Simulation summary

With DFT-PBE, we obtain for tetragonal Hg2Cd (space group I4/mmm, tetragonal) a volume of 25.8 Å³/atom.

With DFT-PBE, we obtain for CuAu-ordered InGaP2 a volume of 23.5 Å³/atom.

Calculations on Tl2SrGeI6 (space group P4/mmm) (at 1.5 GPa) with PET-OMat-S (machine-learned potential) yield a volume of 43.9 Å³/atom.

With GFN1-xTB (tight binding), we obtain for orthorhombic In2Ga2N3As (space group Pmm2, orthorhombic) (+0.5% (100) biaxial strain) a volume of 16.9 Å³/atom.

With PET-OMAD-S (machine-learned potential), we obtain for anti-K2NiF4-type Ca4P2O a volume of 21.1 Å³/atom.

Calculations on SnHfO4 (space group Cmmm) with RPBE yield a volume of 13.2 Å³/atom.

Calculations on CuSe (space group P4/nmm) (-2.25% uniaxial strain along [100]) with PBE+D3(BJ) yield a volume of 17.9 Å³/atom. Measurements on unstrained CuSe (P63/mmc) find a volume of 19.31 Å³/atom (diffraction).

Calculations on monoclinic AgCoPdSn (space group Pm, monoclinic) with DFT-PBEsol yield a volume of 15.4 Å³/atom.

With DFT-PBE, we obtain for tetragonal strontium magnesium molybdate (space group I4/m, tetragonal) a volume of 12.7 Å³/atom. As measured, Sr2MgMoO6 (P-1) has a volume of 12.29 Å³/atom (diffraction).

Calculations on rhombohedral CuAlTi2O6 (space group R3, rhombohedral) (+1.2% (0001) biaxial strain) with DFT-r2SCAN yield a volume of 9.9 Å³/atom.

With MACE-MPA-0 (machine-learned potential), we obtain for orthorhombic ScAlN2 (space group Imma, orthorhombic) a volume of 10.1 Å³/atom.

Calculations on Mg5LaY4 (space group P4/mmm) (-1% uniaxial strain along [100]) with PET-OMAD-S (machine-learned potential) yield a volume of 27.2 Å³/atom.

With SevenNet-0 (machine-learned potential), we obtain for tetragonal ScGa2AlN4 (space group P-42m, tetragonal) a volume of 12.1 Å³/atom.

Calculations on monoclinic CoPd2NiGe4 (space group Pm, monoclinic) (+1.5% [001] uniaxial strain) with DFT (LDA) yield a volume of 14.1 Å³/atom.

Calculations on monoclinic ZrTiSi4 (space group C2/m, monoclinic) (+0.8% (100) biaxial strain) with DFT-PBEsol yield a volume of 15.3 Å³/atom.

Calculations on monoclinic Y2TaAsO8 (space group Cm, monoclinic) with PET-OMAD-S (machine-learned potential) yield a volume of 12.1 Å³/atom.

Calculations on tetragonal Sn4ZnTe5 (space group I4/mmm, tetragonal) with BLYP yield a volume of 34.4 Å³/atom.

Calculations on orthorhombic Ag3Cu3Sn2 (space group Amm2, orthorhombic) with DFT-PBE yield a volume of 17.2 Å³/atom.

With DFT-r2SCAN, we obtain for CdGa2S4 (space group Fd-3m) (+1.2% uniaxial strain along [001]) a volume of 20.2 Å³/atom. Experiment gives unstrained CdGa2S4 (I-4) a volume of 22.37 Å³/atom (diffraction).

With DFT (LDA), we obtain for hexagonal Al2SeS (space group P-6m2, hexagonal) (-2.4% (0001) biaxial strain) a volume of 21.5 Å³/atom.

With DFT-PBE, we obtain for trigonal InVC2 (space group P3m1, trigonal) (-2% [0001] uniaxial strain) a volume of 13.9 Å³/atom.

Calculations on rhombohedral Ge2SSe (space group R-3m, rhombohedral) (at a pressure of 6 GPa) with DFT-PBE yield a volume of 19.6 Å³/atom.

With DFT-r2SCAN, we obtain for orthorhombic cesium tetrabromozincate (space group Pnma, orthorhombic) (+1% [010] uniaxial strain) a volume of 38.8 Å³/atom. In experiments on unstrained Cs2ZnBr4 (Pnma), the volume is 38.24 Å³/atom (diffraction).

With DFT-PBE, we obtain for orthorhombic TiNbMo2 (space group Imm2, orthorhombic) (+0.8% [100] uniaxial strain) a volume of 16.5 Å³/atom.